PBEsol gives YRuP [P-62m] a heat of formation of -1.2 eV per atom. LDA gives half-Heusler ScPdBi [F-43m] a volume of 21 Å³ per atom. HSE06 gives wolframite-type nickel tungstate (-3% biaxial strain in the (100) plane) (remark: not the ground state; without LO-TO splitting) an ω_max(Γ) of 926 cm^-1. When unstrained NiWO4 (wolframite, monoclinic, P2/c) is measured, the highest zone-centre phonon is 891 cm⁻¹ (powder, Raman). r2SCAN predicts that Fe4SbAs [Imma] has a D(E) averaged from about 0.4 eV below to about 0.4 eV above E_F of 0.497 states/eV per atom, a spin polarisation near the Fermi level of -28.22 % and a highest spin moment of any atom of 2.990 μB. r2SCAN predicts that NaLiMg2I6 [Cm] (remark: without LO-TO splitting) has an ω_max(Γ) of 286 cm^-1. r2SCANh gives CdZnO2 [P-4m2] (on the lattice of MgZnO2) a calculated E_g (direct) of 1.270 eV. MS0 predicts that BaLaPd2P2 [P-3m1] (at 6 GPa) has a D(E) averaged from about 0.2 eV below to about 0.2 eV above E_F of 0.242 states/eV per atom. Tersoff (force field) gives 15R-silicon carbide (+1.6% uniaxial strain along [11-20]) a strain energy of 3.669 meV/atom and a uniaxial stress (tension positive) of 7.093 GPa.